DFT results

[GGA-PBEsol] Cu2 Ge1 Hg1 S4 in Fmm2: V/N = 20 Å^3/atom; vs observed: Cu2 Ge1 Hg1 S4 (I-42m): volume = 19.84 Å³/atom (diffraction)
[r²SCAN+D3(BJ)] Pt1 S3 Se1 Te1 in P1: average DOS within approximately ±0.4 eV of the Fermi level = 0.197 states/eV per atom, Hill shear modulus = 17.06 GPa, isotropic Young's modulus in the Voigt–Reuss–Hill (VRH) scheme = 43.24 GPa, Poisson's ratio (Hill) = 0.267
[r2SCAN meta-GGA] Pt3Bi2Se2 in I213, P substituting for Se, 1 in 8: substitutional energy = 0.1 eV
[GGA-PBEsol] awaruite (Ni₃Fe), Cu_Ni, 1 in 24: unit cell dimension a = 3.491 Å, mean distance between the dopant and its 12 nearest neighbours = 2.481 Å, atomic volume change ΔΩ/Ω0 = 0.294 %
[r2SCAN meta-GGA] Na4MgGe2Se6 in C2, Li substituting for Na (site 4 of 4), 1 in 8: substitutional energy = 0.1 eV
[r2SCAN meta-GGA] Al1 Ga2 Gd3 Ni3 in Amm2 (remark: doubtful: it includes the strain energy of another functional's geometry): ΔHf = -0.6 eV/atom
[PET-MAD-S 1.6 (machine-learned potential)] Cd1 Mg2 Se2 Te1 in Cm, Tl_Cd, 1 in 6: substitutional energy = 1.3 eV
[HSE06 hybrid DFT] Fe1 Ga3 Nb2 in P6₃/mmc, (101̄0) facet, 13.1 Å film: calculated electronic band gap = 0.0 eV
[TM] Cr1 Fe1 Ge1 Ru1 in R3m, neutral Cr_Fe, 32-atom cell (remark: doubtful: the moment doesn't fit the electron count, so bands are partly filled on this k-mesh): calculated electronic gap between occupied and empty levels = 0.000 eV
[GGA-PBEsol] Ni1 Ru3 Y4, (100) surface slab, about 7 Å thick ({110} on the underlying cubic axes), with Pd for the outermost Ni: average DOS within approximately ±0.2 eV of the Fermi level = 0.996 states/eV per atom
[HISS] As1 Cd2 P3 Si2 in C2: calculated electronic band gap = 2.2 eV
[GGA-PBEsol] Ga1 Ge1 Mg2 in P2₁/m, neutral Gaᵢ, 32-atom cell, from the pure elements: E_form = 1.1 eV
[HSE06 hybrid DFT] MgCN2 in I-42d, (110) surface, 12.6 Å film (remark: doubtful: the cells may differ in a second way, such as a distortion that only some of them made, so their differences needn't come from the stated change): EA = 1.8 eV
[DFT-LDA] Cd1 Cu2 S4 Si1 in Pmn2₁, Nb_Cd, 1 in 4 (remark: doubtful: it includes the strain energy of another functional's geometry): substitutional energy = 1.7 eV
[r2SCAN meta-GGA] BaPdSn3, (100) film, about 10 Å thick, with Ni for the outermost Pd: work function φ = 3.8 eV
[BEEF-vdW] Sn2 Sr3 Zn2 in Immm: average DOS within approximately ±0.2 eV of the Fermi level = 0.454 states/eV per atom
[AM05] Al1 Ga4 P5 in R3m, (112̄0) facet, 3.8 Å film: EA = 3.6 eV
[GGA-PBEsol] Cd2 Hg1 S4 Zn1 in Amm2 (remark: doubtful): direction-averaged optical dielectric constant = 7.762, orientationally averaged refractive index in the long-wavelength limit = 2.786
[DFT-LDA] Sc3Zn7Ga2 in C2/m, (100) surface, 12.7 Å film: average DOS within approximately ±0.2 eV of the Fermi level = 0.728 states/eV per atom
[DFT-LDA] Ge2 Hf6 Pt1 in P31m: average DOS within approximately ±0.4 eV of the Fermi level = 0.897 states/eV per atom
[DFT-LDA] Sn2 Te5 in C2/m: hole conductivity effective mass (directional harmonic mean) = 0.185 m_e
[HSE06 hybrid DFT] Br5 Cs2 I1 Th1 in I4mm: calculated largest energy gap near the Fermi level = 4.863 eV, calculated electronic gap between occupied and empty levels = 4.863 eV
[r2SCAN meta-GGA] Ge4 Ir1 Rh1 in I4₁/amd, (110) facet, 8.3 Å film: average DOS within approximately ±0.2 eV of the Fermi level = 0.481 states/eV per atom
[HSE06 hybrid DFT] A15 V₃Ge, W_V, 1 in 24: average DOS within approximately ±0.4 eV of the Fermi level = 0.839 states/eV per atom
[MS0] MgLa2N2 in I4/mmm, (100) surface, 9.3 Å film: work function φ = 2.5 eV
[r2SCAN meta-GGA] Ti9Ta2Pd16 in Cm, close pair: average DOS within approximately ±0.4 eV of the Fermi level = 0.717 states/eV per atom, pairwise interaction energy ΔE_int (positive = repulsive) = -0.445 eV
[MACE-MPA-0 (machine-learned potential)] La2YNi2B2N3 in I4/mmm, (100) surface, 7.3 Å film: surface energy per unit area = 1.3 J/m2
[GGA-PBEsol] Ga1 Mg6 Sn1 in P4/mmm, neutral Cᵢ, 32-atom cell, from the pure elements: E_form = 0.7 eV
[GGA-PBEsol] Au1 Ge1 La1 Sr1 in F4̄3m: incompressibility = 59 GPa
[HSE06 hybrid DFT] Br5 Cs1 Mg1 Rb2 in Immm, (100) facet, 7.9 Å film: EA = 1.8 eV
[GGA-PBEsol] La2 Sb1 Se1 in R3̄m, (112̄0) facet, 4.4 Å film: surface energy per unit area = 0.9 J/m2
[SCAN0] 2H-CuAlO₂, Mn_Cu, 1 in 8: calculated electronic gap between occupied and empty levels = 1.456 eV, total spin moment per cell = 4 Bohr magnetons, highest spin moment of any atom = 4.095 Bohr magnetons